First-principles data

bare Ru(0001) slab, Cl atom (bonded to 3 Ru of the surface) of reacted AlMe2Cl (split into CH3Al (on Ru), CH3 (on Ru) and Cl (on Ru)), coverage = 0.99/nm2 by r²SCAN+rVV10 (remark: other products may be lower) => shortest Cl(adsorbate)–Ru(surface) bond length 2.47 Å, longest Cl–Ru bond length to the surface 2.49 Å, height relative to the topmost heavy atom of the surface before adsorption 1.9 Å
the gas-phase protolysis TiF4 + HCl → TiClF3 + HF by CCSD(T)//ωB97X-D3(BJ) (remark: the same calculation in ωB97M-V missed its lab check on transition metals' reaction enthalpies) => ΔH_rxn at 298 K 23.6 kJ mol⁻¹
C (space group Fd-3m), Os on C's site, in its lowest form at each charge by HSE => (+1/0) charge transition level above the VBM at -1.5% hydrostatic volume change 0.404 eV, (+1/0) charge transition level above the VBM at +1.5% hydrostatic volume change 0.409 eV, charge transition level ε(+1/0) relative to the VBM at -2% biaxial strain in the (001) plane, most favorable defect orientation 0.406 eV, charge transition level ε(+1/0) relative to the VBM at +2% biaxial strain in the (001) plane, most favorable defect orientation 0.238 eV, thermodynamic transition level (+1/0) relative to the valence band maximum, uniaxial stress along [110] giving -1% strain, energetically preferred orientation 0.391 eV, thermodynamic transition level (+1/0) relative to the valence band maximum, uniaxial stress along [110] giving +1% strain, energetically preferred orientation 0.362 eV
aqueous conversion of [Cu(NH3)3(H2O)2]²⁺ (square pyramidal, doublet) to [Cu(NH3)3(H2O)3]²⁺ (octahedral, doublet), reaction balanced with liquid water by ωB97M-V/SMD//B3LYP-D4 with no outer waters (remark: not checked against measurements) => Gibbs energy change under standard-state conditions at 25 °C 2.5 kJ mol⁻¹
one hydrogen atom introduced into the amorphous Ta₅₀N₃₂O₁₈ structure, single cell, lowest-energy site, Ta neighbors at 2.00, 2.03 and 2.03 Å, no ZPE by RPBE on rescaled r²SCAN geometries (remark: not checked against measurements; a learned potential made the glass) => solution energy E_sol at the lowest-energy site (per atom, referenced to H₂ gas) -0.43 eV
gas-phase reaction La(nPr)3 → LaH(nPr)2 + propene by transition-state theory on PBE0-D3(BJ) (remark: not checked against measurements; the saddle lies below the separated products) => log10 of the HPL rate constant k∞ in s⁻¹ at 200 °C 4.5, log10 of the HPL rate constant k∞ in s⁻¹ at 300 °C 6.2, log10 of the HPL rate constant k∞ in s⁻¹ at 400 °C 7.3
bare Cu(111) slab, F atom (bonded to C; one of 3 alike) of intact adsorbed CF3COOH, coverage = 1.14/nm2 by r²SCAN on r²SCAN+rVV10 geometries (remark: the hole is probably overscreened in this small cell; a charge-transfer final state, so the main line may lie higher) => Bader charge of F with the core hole (hole charge included) 0.04 e, number of electrons gained by the adsorbate on core-hole formation from Bader analysis, which overestimates the charge transfer 0.67
Zr₂Al₃ (space group Fdd2), DFT-r2SCAN optimised structure, c0 < a0 < b0 by r²SCAN + SOC + Boltzmann transport with a constant relaxation time (remark: the same calculation in r2SCAN missed its lab check on Hall coefficients for a constant mean free path; so anisotropic that a polycrystal's value can lie far from the mean) => ordinary Hall effect (OHE) coefficient in a weak a-axis magnetic field at 295 K (negative for electrons) 3.74 ×10⁻¹⁰ m³/C, normal Hall coefficient at 295 K (low field along b, negative for n-type conduction) 3.06 ×10⁻¹⁰ m³/C, ordinary Hall resistivity per unit field ρH/B at 295 K for weak B along c (negative for electron-like conduction) 5.04 ×10⁻¹⁰ m³/C, direction-averaged ordinary low-field Hall coefficient RH at 295 K (negative for electrons) 3.95 ×10⁻¹⁰ m³/C
bare Pt(111), reaction MoCl5 → MoCl4* + Cl* at a full inhibitor layer of trimethoxy(propyl)silane (bound by Si(nPr)(OMe)3 → SiC6H15O3* + ½ H2; 1.8 per nm²), 1.67 nm² cell, gas at 10 Pa by transition-state theory on rev-vdW-DF2//r²SCAN+rVV10 (remark: not checked against measurements; from a constrained structure, not a true saddle; its electronic state is in doubt; the inhibitors move aside, over an unknown barrier; the rate leaves out the wait in a deeper state, so may be far too fast; the top may be a constrained point on the way into the layer; with estimated vibrations) => log10 of the backward rate constant (s⁻¹) at 400 °C 5.7
a-InGaZnO (In:Ga:Zn = 1:2:1), In atom (bonded to 6 O; to 5 O without the defect; 2.64 Å from the defect) at an O vacancy holding one H (charge +1; as H on metal; the missing O was bonded to 3 In and 1 Ga; nearest metals In at 1.9 Å, In at 2.5 Å, In at 2.6 Å, Ga at 2.7 Å and Zn at 3.0 Å) by HSE06 on r²SCAN geometries (remark: such values missed their lab check, which had only other elements; a learned potential made the glass; includes a lasting rearrangement of the glass; the sign means little, as η is near 1) => QCC C_Q for In-115 -204 MHz
low-density amorphous structure of InGaZnO₄ at 5.53 grams per cubic centimetre, In atom (bonded to 4 O; to 5 O without the defect; 2.88 Å from the defect) at an O vacancy (charge 0; the missing O was bonded to 3 In and 1 Zn; nearest metals In at 1.7 Å, Zn at 2.0 Å, In at 2.5 Å, In at 2.9 Å and In at 2.9 Å) by LAK on r²SCAN geometries (remark: such values missed their lab check, which had only other elements; a learned potential made the glass; the sign means little, as η is near 1) => QCC C_Q for In-115 -213 MHz
amorphous SiO2 with 4.1 OH per nm², reaction O-SiH2(NHtBu)* + H2O → O-SiH2(OH)* + tBuNH2 (co-reactant's ligand exchange; following O-H* + SiH2(NHtBu)2 → O-SiH2(NHtBu)* + tBuNH2; the grafted Si is bonded to one O of the surface), 1.45 nm² cell by rev-vdW-DF2//r²SCAN+rVV10 (remark: not checked against measurements; one patch of a glass that a learned potential made; the by-product is still bonded) => product-complex energy relative to the separated reactants (products adsorbed, not yet desorbed) -0.33 eV, desorption energy of the volatile product 0.13 eV
Si–O bond cleavage in Si(NHSiH₃)₂(OH)-OSiH₃ (silicon oxynitride cluster model) by H2O in aqueous solution, in neat water with 3 additional explicit waters, associative route by PBE0-D3(BJ)/SMD//B3LYP-D4 (remark: this method missed its lab check) => effective activation Gibbs energy at 25 °C (maximum rise above the lowest preceding minimum, reactants included) 81.9 kJ mol⁻¹, log10 k (Eyring, per bond, k in s⁻¹, 25 °C, pure water) -1.6
RhSi (space group Pnma) by r²SCAN => length of lattice vector a 5.5445 Å, b-axis length 3.0898 Å, lattice constant c 6.3786 Å; vs measured: a = 5.553 Å (powder, on the paper's own axes)
B-doped wurtzite GaN with B on 16.7% of cation sites, (0001) thin film under +3% biaxial strain, one quasirandom Ga₄₀B₈N₄₈ supercell by r²SCAN (remark: not checked against measurements) => stiffened longitudinal acoustic velocity along c 8.34 km s⁻¹
aqueous conversion of [Pb(C3H4N2)(OH)(H2O)2]⁺ (seesaw, singlet, ligand bound by 1 ring N, protonated at ring N) to [Pb(C3H4N2)(OH)]⁺ (bent, singlet, ligand bound by 1 ring N, protonated at ring N), balanced by liquid water; ligand, in any protonation state: imidazole by ωB97M-V/SMD//B3LYP-D4 with no outer waters (remark: not checked against measurements) => Gibbs energy change under standard-state conditions at 25 °C 3.9 kJ mol⁻¹
S-substitutional C in freestanding ML 1T-ZrS₂ by rev-vdW-DF2 => ground-state charge for electron chemical potential at midgap 0.00 e
Cl–Ge pair (neutral atoms, isolated), lowest-lying state found, classical elastic scattering, repulsive part of the interaction, vs. relative kinetic energy by scalar-relativistic Hartree-Fock (remark: not checked against measurements) => momentum-transfer cross section at 100 eV 3.60 Å², momentum-transfer cross section at 300 eV 2.05 Å², momentum-transfer cross section at 1000 eV 1.03 Å², momentum-transfer cross section at 3000 eV 0.495 Å²
Al₃Li (space group Pm-3m), interstitial Al (Alᵢ), with one lithium atom dislodged from its original site by PBEsol + defect scattering theory (remark: not checked against measurements; less reliable, as a host atom has left its site) => dρ_0/dc (c → 0) 4.13 μΩ cm per at.%
Al₃Hf (space group I4/mmm), random substitution of hafnium by aluminum, D0_22 phase, defects on 25% of Hf sites, or 6.2 per 100 total sites, no lattice vibrations, isotropic average by PBEsol + Kubo-Greenwood (remark: not checked against measurements) => ρ0 96.8 uOhm cm, ρ_res/c (c = defect concentration) 15 μΩ cm per % of sites
CuCl(110), reaction Cu* + Cl* + NH3(g) → Cu vacancy + Cu(NH2)(g) + HCl(g) at a top Cu atom (originally bonded to 3 Cl), 1.60 nm² cell by HSE06-D3(BJ)//r²SCAN+rVV10 (remark: r2SCAN+rVV10 missed its lab check on which materials etch; the whole slab distorted, so it may not be the real surface) => overall energy of reaction per atom etched 4.79 eV
a-InGaZnO (In:Ga:Zn = 2:1:1), O atom (bonded to 2 In and 1 Ga; 3.16 Å from the defect) at an O vacancy (charge 0; the missing O was bonded to 1 In, 1 Ga and 2 Zn; nearest metals In at 1.5 Å, Ga at 1.8 Å, Zn at 1.8 Å, Zn at 2.8 Å and Ga at 3.7 Å) by r²SCAN (remark: not checked against measurements; a learned potential made the glass; with the core hole its sign may differ) => initial-state contribution to the O 1s binding energy shift from the average over O atoms in the defect-free film -0.54 eV, O 1s BE shift (initial state only, same atom, defective minus pristine) -0.01 eV
solid Zn(hfac)2, molecular crystal, space group C2/c, 4 formula units per primitive cell, an ordered model of a disordered crystal by r²SCAN+rVV10//rev-vdW-DF2 (remark: the same calculation in rev-vdW-DF2 missed its lab check on differences between like compounds) => electronic sublimation energy (no vibrational corrections) 137.4 kJ mol⁻¹, subl. enthalpy (298 K) 131.6 kJ mol⁻¹
gas-phase reaction MoH2Cp2 + Si(OH)(NH2)3 → MoH(OSi(NH2)3)Cp2 + H2, second reactant: a molecular model of a silanol on nitride; surface modeled: silicon nitride by transition-state theory with Eckart tunneling on r²SCAN-D4//ωB97X-D3(BJ) (remark: not checked against measurements) => log10 of the bimolecular rate constant in cm³/(molecule·s) at 100 °C (high-pressure limit) -41.4, log10 of the bimolecular rate constant in cm³/(molecule·s) at 200 °C (high-pressure limit) -35.9, log10 of the bimolecular rate constant in cm³/(molecule·s) at 300 °C (high-pressure limit) -32.4, log10 of the bimolecular rate constant in cm³/(molecule·s) at 400 °C (high-pressure limit) -29.8
the aqueous cleavage of the Si-F bond of Si(OH)2F-F by OH⁻, 3 further explicit waters, etchant at 1 mol/L, an alternative to the lowest path found, associative path by ωB97M-V/C-PCM//B3LYP-D4 (remark: this method missed its lab check) => effective activation Gibbs energy at 25 °C (maximum rise above the lowest preceding minimum, reactants included) 56.9 kJ mol⁻¹
amorphous GaZnO_x (Ga/Zn = 1/2), O atom (bonded to 1 Ga and 3 Zn; 3.73 Å from the defect) at interstitial H (charge -1; as a hydroxyl; nearest metals Zn at 2.4 Å, Ga at 2.4 Å, Zn at 2.4 Å, Zn at 2.7 Å and Zn at 2.7 Å) by LAK on r²SCAN geometries (remark: such values missed their lab check; a learned potential made the glass; metals trap two of the electrons, and in HSE06 such forms are almost never as stable as charge +1; the sign means little, as η is near 1) => electric quadrupole coupling constant C_Q of the O-17 nucleus -2.42 MHz
gaseous MoBr(CO)3⁺, triplet, cation of: bromotricarbonylmolybdenum by ωB97X-D3(BJ) => zero-point energy 0.675 eV, lowest harmonic vibrational frequency 42 cm^-1, highest vibrational frequency in the harmonic approximation 2284 cm^-1
amorphous In-Ga-Zn oxide (In:Ga:Zn = 2:1:2), In atom (bonded to 5 O at 2.09 to 2.16 Å), defect-free, quenched sample 1 by r²SCAN (remark: such values missed their lab check, which had only other elements; a learned potential made the glass; the sign means little, as η is near 1) => QCC C_Q for In-115 -159 MHz, quadrupole asymmetry parameter η 0.99
Nb(110) with 0.8 F per nm² on its terrace, etch step *NbF + *F → NbF2(g) (the Nb is an adatom, and takes F from the terrace), 1.23 nm² cell by r²SCAN+rVV10 (remark: not checked against measurements; the open-shell product is less sure) => reaction energy including product desorption 4.27 eV, energy to desorb the gaseous product 4.60 eV
aqueous cleavage of the Si-N bond of Si(NH2)3-NH2 (a cluster model of silicon nitride) by water (helped by acetic acid), 1 M etchant, 3 more waters treated explicitly, associative channel by ωB97M-V/SMD//B3LYP-D4 (remark: this method missed its lab check; ωB97M-V's Si-N barriers are far below those from measured etch rates) => effective activation Gibbs energy at 25 °C (maximum rise above the lowest preceding minimum, reactants included) 37.3 kJ mol⁻¹, log10 of the Eyring rate constant per bond (s⁻¹) at 25 °C and 1 M etchant 6.3
the aqueous reaction Si(OH)2(CH3)(OSiH3) + HCl → SiCl(OH)2(CH3) + SiH3(OH), undissociated molecules at 1 mol/L in pure water, no explicit solvent by LC-ωPBE-D3(BJ)/SMD//B3LYP-D4 (remark: checked against only a few measurements) => Gibbs free energy change for the reaction at 25 °C 8.3 kJ mol⁻¹
CNH* → NH* + C* on Al/Co-terminated CoAl(110) by RPBE//rev-vdW-DF2 (remark: not checked against measurements) => ΔE_rxn (species adsorbed separately) 0.02 eV